Computed values

r²SCAN predicts that Cu3Zr5 (P4/mmm, no. 123) ((001) biaxial strain, ε = +0.5%) has a lattice parameter a of 3.225 angstrom, a c of 14.51 angstrom, a crystal density of 7.117 g/cc, a ⟨dNN⟩ of 2.845 angstrom, a minimum first-shell coordination distance d_min of Zr of 2.818 angstrom and a longest Zr–neighbour distance in the first coordination sphere of 3.448 angstrom. r²SCAN+rVV10 gives ordered Sn0.625Ge0.375O (P4mm, no. 99) (P4mm ordered phase, 50% dissimilar pairs) a lattice parameter a of 3.709 angstrom, a c of 18.40 angstrom, a crystal density of 6.163 g/cc and a ⟨dNN⟩ of 2.139 angstrom. r²SCAN predicts that La2Ir3InSi4 (P-4m2) (at 1.5 GPa) has a lattice parameter a of 4.253 angstrom, a c of 10.22 angstrom, a crystal density of 9.721 g/cc, a ⟨dNN⟩ of 2.604 angstrom and an average distance from the In site to its 4 nearest neighbors of 2.630 angstrom. GGA-PBEsol gives CsCl-type cobalt monosilicide (uniaxially strained by +1% along [111]) a lattice parameter a of 2.756 angstrom, a crystal density of 6.904 g/cc, a ⟨dNN⟩ of 2.380 angstrom, a minimum first-shell coordination distance d_min of Co of 2.380 angstrom, a longest Co–neighbour distance in the first coordination sphere of 2.408 angstrom and an average transverse strain of -0.339 %. In experiments on unstrained CoSi (FeSi type, P213), the density is 6.592 g/cm³ (X-ray). HSE06+D3 gives SeBr3 (Cm) (at 2 GPa) a lattice parameter a of 6.476 angstrom, a lattice constant b of 11.03 angstrom, a c of 6.834 angstrom, a crystal density of 4.622 g/cc, a ⟨dNN⟩ of 2.449 angstrom and a minimum first-shell coordination distance d_min of Br of 2.362 angstrom. r²SCAN predicts that ZrRuSi (Pnma) (-1.2% uniaxial strain along [001]) has a lattice parameter a of 6.538 angstrom, a lattice constant b of 4.117 angstrom, a c of 7.174 angstrom, a crystal density of 7.580 g/cc, a ⟨dNN⟩ of 2.566 angstrom and a minimum first-shell coordination distance d_min of Ru of 2.432 angstrom. r²SCAN predicts that Al2Pd2La (P4/nmm, no. 129) has a lattice parameter a of 4.432 angstrom, a c of 10.03 angstrom, a crystal density of 6.838 g/cc and a ⟨dNN⟩ of 2.687 angstrom. Experimentally, it has a = 4.439, c = 9.915 Å (tetragonal CaBe2Ge2 type, powder X-ray diffraction). r²SCAN predicts that MnSeO5 (C2/c, no. 15) has a lattice parameter a of 6.390 angstrom, a lattice constant b of 8.381 angstrom, a c of 6.850 angstrom, a crystal density of 4.228 g/cc, a ⟨dNN⟩ of 1.705 angstrom and a conventional unit-cell parameter β of 113.6 deg. GGA-PBEsol predicts that PtFe7 (Cmmm, no. 65) has a lattice parameter a of 2.852 angstrom, a lattice constant b of 4.142 angstrom, a c of 15.90 angstrom, a crystal density of 10.36 g/cc, a ⟨dNN⟩ of 2.408 angstrom and a minimum first-shell coordination distance d_min of Fe of 2.385 angstrom. GGA-PBEsol predicts that VAu2 (Cmcm) has a lattice parameter a of 8.417 angstrom, a lattice constant b of 4.779 angstrom, a c of 4.779 angstrom, a crystal density of 15.37 g/cc, a ⟨dNN⟩ of 2.748 angstrom and a minimum first-shell coordination distance d_min of Au of 2.745 angstrom. Experimentally, it has a = 8.482, b = 4.81, c = 4.684 Å (diffraction, on the paper's own axes). r²SCAN predicts that FeNaP (P4/nmm, no. 129) (at 1.5 GPa) has a lattice parameter a of 3.753 angstrom, a c of 6.527 angstrom, a crystal density of 3.967 g/cc, a ⟨dNN⟩ of 2.430 angstrom, a minimum first-shell coordination distance d_min of Na of 2.899 angstrom and a longest Na–neighbour distance in the first coordination sphere of 3.753 angstrom. r²SCAN predicts that PbCd4Te5 (R-3m, no. 166) (at 4.5 GPa) has a lattice parameter a of 4.249 angstrom, a c of 52.23 angstrom, a crystal density of 7.901 g/cc, a ⟨dNN⟩ of 2.984 angstrom, a minimum first-shell coordination distance d_min of Cd of 2.957 angstrom and a longest Cd–neighbour distance in the first coordination sphere of 2.999 angstrom. r²SCAN predicts that In4AlPAs4 (Cm) (-1% biaxial strain in the (001) plane) has a lattice parameter a of 13.88 angstrom, a lattice constant b of 4.177 angstrom, a c of 10.37 angstrom, a crystal density of 5.149 g/cc, a ⟨dNN⟩ of 2.537 angstrom and a minimum first-shell coordination distance d_min of P of 2.434 angstrom. HSE06+D3 gives carbon diselenide (P4_2/mnm, no. 136) (at 1.5 GPa) a lattice parameter a of 5.281 angstrom, a c of 5.942 angstrom, a crystal density of 3.406 g/cc, a ⟨dNN⟩ of 1.682 angstrom, a minimum first-shell coordination distance d_min of Se of 1.682 angstrom and a longest Se–neighbour distance in the first coordination sphere of 1.682 angstrom. r²SCAN predicts that RhIrSi2 (P2_1/m, no. 11) ((010) biaxial strain, ε = -0.5%) has a lattice parameter a of 5.531 angstrom, a lattice constant b of 3.182 angstrom, a c of 6.310 angstrom, a crystal density of 10.51 g/cc, a ⟨dNN⟩ of 2.407 angstrom and a minimum first-shell coordination distance d_min of Ir of 2.415 angstrom. r²SCAN+rVV10 predicts that NiPtF2 (R-3m, no. 166) ((0001) biaxial strain, ε = +3.6%) has a lattice parameter a of 2.847 angstrom, a c of 25.26 angstrom, a crystal density of 8.195 g/cc, a ⟨dNN⟩ of 2.191 angstrom, a minimum first-shell coordination distance d_min of F of 1.973 angstrom and a longest F–neighbour distance in the first coordination sphere of 1.973 angstrom. HSE06+D3 predicts that C4H8N2O2Se (P-1) (at 3 GPa) has a lattice parameter a of 5.706 angstrom, a lattice constant b of 6.512 angstrom, a c of 8.339 angstrom, a crystal density of 2.244 g/cc, a ⟨dNN⟩ of 1.165 angstrom and a minimum first-shell coordination distance d_min of C of 1.070 angstrom. r²SCAN gives AuIr3Y4 (P4/mmm, no. 123) (at 6 GPa) a lattice parameter a of 3.348 angstrom, a c of 14.15 angstrom, a crystal density of 11.82 g/cc, a ⟨dNN⟩ of 2.927 angstrom, a minimum first-shell coordination distance d_min of Y of 2.899 angstrom and a longest Y–neighbour distance in the first coordination sphere of 3.428 angstrom. r²SCAN gives ordered InP0.5As0.5 (P-3m1, no. 164) (P-3m1 ordered phase, 12% dissimilar pairs) a lattice parameter a of 3.926 angstrom, a c of 26.60 angstrom, a crystal density of 6.276 g/cc and a ⟨dNN⟩ of 2.788 angstrom. r²SCAN gives ordered LaP0.25Sb0.25As0.5 (Cmmm, no. 65) ((001) biaxial strain, ε = -0.75%) a lattice parameter a of 8.791 angstrom, a lattice constant b of 12.41 angstrom, a c of 4.439 angstrom, a crystal density of 5.884 g/cc, a ⟨dNN⟩ of 3.068 angstrom and a minimum first-shell coordination distance d_min of Sb of 3.188 angstrom. r²SCAN predicts that Co4MnTi (F-43m, no. 216) (remark: doubtful) has a lattice parameter a of 6.647 angstrom, a crystal density of 7.657 g/cc and a ⟨dNN⟩ of 2.483 angstrom. r²SCAN gives AlIrO4 (I4_1md, no. 109) (uniaxially strained by -1% along [110]) a lattice parameter a of 6.259 angstrom, a c of 5.987 angstrom, a crystal density of 8.021 g/cc, a ⟨dNN⟩ of 1.888 angstrom, a minimum first-shell coordination distance d_min of Ir of 1.917 angstrom and a longest Ir–neighbour distance in the first coordination sphere of 1.978 angstrom. r²SCAN+rVV10 predicts that Sc2Ge2O5 (P-3m1, no. 164) has a lattice parameter a of 3.247 angstrom, a c of 12.67 angstrom, a crystal density of 4.524 g/cc and a ⟨dNN⟩ of 2.195 angstrom. r²SCAN+D3(BJ) predicts that C3S8 (P-1, no. 2) (at 2 GPa) has a lattice parameter a of 4.107 angstrom, a lattice constant b of 8.951 angstrom, a c of 11.38 angstrom, a crystal density of 2.400 g/cc, a ⟨dNN⟩ of 1.741 angstrom and a minimum first-shell coordination distance d_min of S of 1.645 angstrom. As measured, C3S8 (P-1) has a = 4.42, b = 9.136, c = 11.762 Å (X-ray diffraction, on the paper's own axes).